Calculations on orthorhombic Pd3Ge2 (Cmcm, no. 63) with r2SCAN yield an average volume per atom of 15.8 Å³ per atom. With r²SCAN+U, we obtain for Mn7(PO4)6 (P-1) an average volume per atom of 11.6 Å³ per atom. Calculations on tetragonal Y5AlTe4 (I4/m, no. 87) with r²SCAN+rVV10 yield an average volume per atom of 28.9 Å³ per atom. Calculations on tetragonal Mn2As (P4/nmm, no. 129) with r2SCAN yield an average volume per atom of 15.7 Å³ per atom. In experiments on it, the volume is 14.86 Å³/atom (diffraction). Calculations on Ba3InRu2O9 (P63/mmc) with r2SCAN yield an average volume per atom of 14.1 Å³ per atom. Experiment gives Ba3InRu2O9 (P63/mmc) a volume of 14.11 Å³/atom (diffraction). With r2SCAN, we obtain for RuNbO4 (C2/m) an average volume per atom of 11.2 Å³ per atom. Calculations on orthorhombic ScHf3N4 (Cmmm, no. 65) with r2SCAN yield an average volume per atom of 11.5 Å³ per atom. With r2SCAN, we obtain for orthorhombic CdSiAsP (I212121, no. 24) an average volume per atom of 22.5 Å³ per atom. With r²SCAN+rVV10, we obtain for triclinic TlTeS (P1, no. 1) an average volume per atom of 30.1 Å³ per atom. Calculations on tetragonal Ni6SbTe2 (I-4m2, no. 119) with r²SCAN+rVV10 yield an average volume per atom of 15.8 Å³ per atom. With r2SCAN, we obtain for triclinic ZnGa3ON3 (P1, no. 1) an average volume per atom of 11.5 Å³ per atom. With HSE06, we obtain for tetragonal Cu2InGaTe4 (I-4, no. 82) an average volume per atom of 29.1 Å³ per atom. Calculations on trigonal LaMg2Bi2 (P-3m1, no. 164) with r²SCAN+rVV10 yield an average volume per atom of 30.5 Å³ per atom. With r2SCAN, we obtain for tetragonal Mo3Si (P42/nbc, no. 133) an average volume per atom of 14.9 Å³ per atom. Experimentally, Mo3Si (Pm-3n) has a volume of 14.58 Å³/atom (diffraction). With r2SCAN, we obtain for Y3Te4 (Cmmm) an average volume per atom of 33.0 Å³ per atom. Calculations on rhombohedral In3AsS3 (R3m, no. 160) with r²SCAN+rVV10 yield an average volume per atom of 25.3 Å³ per atom. With r2SCAN, we obtain for hexagonal Mg2ZnBN3 (P63/mmc, no. 194) an average volume per atom of 12.1 Å³ per atom. Calculations on monoclinic Cu2SiSe3 (Cc, no. 9) with HSE06 yield an average volume per atom of 21.1 Å³ per atom. Calculations on cubic Sc3GaO6 (Ia-3, no. 206) with r2SCAN yield an average volume per atom of 11.4 Å³ per atom. Calculations on orthorhombic K3SbS4 (Cmc21, no. 36) with r2SCAN yield an average volume per atom of 29.4 Å³ per atom. As measured, K3SbS4 (Cmc21) has a volume of 29.12 Å³/atom (diffraction). With r2SCAN, we obtain for cubic Ca3MgO (Pm-3m, no. 221) an average volume per atom of 24.4 Å³ per atom. With r²SCAN+rVV10, we obtain for inverse perovskite Ba3GeO (Pnma, no. 62) an average volume per atom of 30.5 Å³ per atom. Calculations on monoclinic CaAl2O4 (P21/m, no. 11) with r²SCAN+rVV10 yield an average volume per atom of 10.2 Å³ per atom. In the lab, CaAl2O4 (P21/c) shows a volume of 12.76 Å³/atom (diffraction). With r²SCAN+rVV10, we obtain for orthorhombic Cu2GeTe2S (Imm2, no. 44) an average volume per atom of 23.4 Å³ per atom.